DFT results

r2SCAN+rVV10 run on HfZrSn2S8, sheet finished: theoretical electronic band gap = 1.65 eV
DFT-PBEsol run on Cd2KRbF6 [P4/mmm] finished: average volume per atom = 17.0 Å³ per atom
DFT-PBE run on Ta2WGe2Si4 [C2] finished: average DOS within approximately ±0.2 eV of the Fermi level = 0.308 states/eV per atom
DFT-PBE run on Al2GaLuO6 [R3] finished: theoretical lowest direct band-gap energy E_dir = 4.193 eV
DFT-r2SCAN run on D03 Mn3Ge finished: average DOS within approximately ±0.2 eV of the Fermi level = 0.550 states/eV per atom, avg. Fermi velocity vF = 3.108 10⁵ m/s, spin polarization around the Fermi energy = 43.74 %, max. atomic spin moment ms = 3.287 μ_B; vs experiment: Mn3Ge (hexagonal, P63/mmc): ordered moment = 2 μB (for Mn, neutron diffraction)
DFT-r2SCAN run on GaMg4Ni5 [P4/m] finished: average volume per atom = 13.3 Å³ per atom
DFT-PBEsol run on Mg2TiGeO6 [R3], -1.6% uniaxial strain along [0001] finished: ⟨ε⊥⟩ = 0.316 %
PBE+D3(BJ) run on ReTi3S4Se4 [P-6m2] finished: formation enthalpy = -0.92 eV atom⁻¹
DFT (LDA) run on ordered HfS1.5Se0.5 [P-3m1] finished: theoretical lowest direct band-gap energy E_dir = 1.189 eV
DFT-PBE run on BiRuO3 [R3m], on the lattice of BiAlO3 (remark: doubtful) finished: max. atomic spin moment ms = 0.270 μ_B
DFT-PBEsol run on Sc4ZnMgSe8 [F-43m], -2% isotropic strain within the (001) plane finished: mh* (harmonic average over directions) = 0.327 m₀, strain energy Es = 4.327 meV/atom, avg. in-plane stress (+ = tension) = -1.435 GPa
DFT-PBE run on SnGeBi2Sb2S8 [P2] finished: formation enthalpy = -0.23 eV atom⁻¹
DFT-PBE run on ScTaO4 [P-4m2] finished: mh* (harmonic average over directions) = 1.363 m₀
PET-MAD-S 1.6 (machine-learned potential) run on BAlAsSb [P3m1] finished: softest optical mode frequency at q = 0 (negative if unstable) = 70.35 cm^-1
GW (G0W0@PBE) run on PbGeO2 [P4mm] finished: theoretical electronic band gap = 1.45 eV
DFT-PBEsol run on PtBaSi3 [I4mm] finished: softest optical mode frequency at q = 0 (negative if unstable) = 117.2 cm^-1
optB86b-vdW run on VZrCa2S6 [P-3m1] finished: theoretical electronic band gap = 0.00 eV
r2SCAN+rVV10 run on TaFePb2O6 [Pmm2] (remark: not the ground state) finished: average DOS within approximately ±0.2 eV of the Fermi level = 0.099 states/eV per atom, spin polarization around the Fermi energy = -58.10 %, max. atomic spin moment ms = 4.105 μ_B; vs experiment: TaFePb2O6 (alloy, R3m): ordered moment = 3.08 μB (for Fe, 10 K, neutron powder diffraction)
DFT-r2SCAN run on CrLaO3 [Pm-3m], fixed LaVO3 cell finished: magnetic moment per atom = 0.60 μB/atom
Tersoff (force field) run on GaN, -1.5% isotropic strain within the (0001) plane finished: average volume per atom = 11.2 Å³ per atom; vs experiment: unstrained GaN (P63mc): volume = 11.52 Å³/atom (diffraction)
rev-vdW-DF2 run on Sn3SeO6 [P-1], -1.6% isotropic strain within the (001) plane finished: conduction-band effective mass = 0.71 m₀
HSE06@PBE run on ordered Sn0.5Si0.5O2 [C2], uniaxially strained by +1% along [100] finished: theoretical electronic band gap = 4.66 eV
DFT-r2SCAN run on 4H-SiC [P63mc], -1.2% biaxial strain in the (0001) plane finished: average volume per atom = 10.2 Å³ per atom; vs experiment: unstrained SiC (24-layer polytype, R3m): volume = 10.37 Å³/atom (diffraction)
DFT-PBE run on Sc3TaO7 [C2221], +1.6% biaxial strain in the (010) plane finished: mh* (harmonic average over directions) = 1.574 m₀